First-principles data

SnMnCa₂Se₄ (No. 10), neutral Mn vacancy, 32-atom cell by DFT (LDA) (remark: doubtful: the moment doesn't fit the electron count, so bands are partly filled on this k-mesh) => calculated largest eigenvalue gap in the neighborhood of the Fermi level 0.649 eV, calculated HOMO-LUMO energy gap ΔEHL 0.000 eV
Mg2HfTi3O10 (Cm) by HISS => calculated largest eigenvalue gap in the neighborhood of the Fermi level 5.508 eV, calculated HOMO-LUMO energy gap ΔEHL 5.508 eV
Cd₃Mg₃Se₂Te₄ (No. 156) by DFT-PBEsol => calculated largest eigenvalue gap in the neighborhood of the Fermi level 0.895 eV, calculated HOMO-LUMO energy gap ΔEHL 0.895 eV
diamond-cubic Ge (Fd-3m), V substituting for Ge, 1 in 54 by DFT-r2SCAN (remark: doubtful: the moment doesn't fit the electron count, so bands are partly filled on this k-mesh) => calculated largest eigenvalue gap in the neighborhood of the Fermi level 0.429 eV, calculated HOMO-LUMO energy gap ΔEHL 0.000 eV
Cd₃MgSeTe₃ (No. 156) by optPBE-vdW => calculated largest eigenvalue gap in the neighborhood of the Fermi level 0.538 eV, calculated HOMO-LUMO energy gap ΔEHL 0.538 eV
Zn₈S₇Se (No. 115), Hg atom occupying a Zn lattice site (site 3 of 4), 6.25% Hg by M05-2X => calculated largest eigenvalue gap in the neighborhood of the Fermi level 4.998 eV, calculated HOMO-LUMO energy gap ΔEHL 4.998 eV
wolframite-type nickel(II) molybdate, Fe atom occupying a Ni lattice site, 1 in 4 by DFT-HSE06 (remark: not the ground state) => calculated largest eigenvalue gap in the neighborhood of the Fermi level 1.206 eV, calculated HOMO-LUMO energy gap ΔEHL 0.871 eV, net μ_spin per cell 10 μ_B, max. atomic spin moment ms 3.513 μ_B; vs expt.: undoped NiMoO4 (P2/c): band gap 1.7 eV (polycrystal, 295 K, optical reflectance edge)
CuRb₂Cs₃Sb₂ (No. 166), neutral Cs vacancy (next to 2 Cs, 6 Rb and 6 Sb), 32-atom cell by HLE16 => calculated largest eigenvalue gap in the neighborhood of the Fermi level 1.879 eV, calculated HOMO-LUMO energy gap ΔEHL 0.000 eV
Tl₂Po (No. 143), Sb atom occupying a Po lattice site (site 1 of 3), 11.1% Sb by SOGGA11-X (remark: doubtful) => calculated largest eigenvalue gap in the neighborhood of the Fermi level 1.357 eV, calculated HOMO-LUMO energy gap ΔEHL 1.357 eV, net μ_spin per cell 1 μ_B, max. atomic spin moment ms 0.353 μ_B
InGa2Te3, neutral Ga-on-Te antisite (site 6 of 6) in a sheet, 36-atom cell by HSE03 (remark: doubtful) => calculated largest eigenvalue gap in the neighborhood of the Fermi level 0.342 eV, calculated HOMO-LUMO energy gap ΔEHL 0.342 eV, net μ_spin per cell 1 μ_B
Cs2Rb2HgBi2 (R-3m), Sb substituting for Bi, 12.5% Sb by DFT-HSE06 => calculated largest eigenvalue gap in the neighborhood of the Fermi level 0.880 eV, calculated HOMO-LUMO energy gap ΔEHL 0.880 eV
orthorhombic CuGeO3 (Pmma), Fe substituting for Ge, 1 in 6 by DFT-HSE06 (remark: not the ground state; doubtful) => calculated largest eigenvalue gap in the neighborhood of the Fermi level 2.594 eV, net μ_spin per cell 4 μ_B, max. atomic spin moment ms 4.082 μ_B; vs expt.: undoped CuGeO3 (Pmma): optical gap 3.5 eV (roughly, at an unstated temperature, from the absorption edge)
H₃OBr, neutral O vacancy in a sheet, 35-atom cell by DFT-HSE06 => calculated largest eigenvalue gap in the neighborhood of the Fermi level 6.159 eV, calculated HOMO-LUMO energy gap ΔEHL 6.159 eV
Al₅GaIn₂N₈ (No. 8) by DFT (LDA) => calculated largest eigenvalue gap in the neighborhood of the Fermi level 1.964 eV, calculated HOMO-LUMO energy gap ΔEHL 1.964 eV
Ba₄N₂FBr (No. 166) by DFT-HSE06 => calculated largest eigenvalue gap in the neighborhood of the Fermi level 1.953 eV, calculated HOMO-LUMO energy gap ΔEHL 1.953 eV
AlFeF₆ (No. 163) by DD-PBE0 => calculated largest eigenvalue gap in the neighborhood of the Fermi level 8.407 eV, calculated HOMO-LUMO energy gap ΔEHL 8.407 eV, max. atomic spin moment ms 4.379 μ_B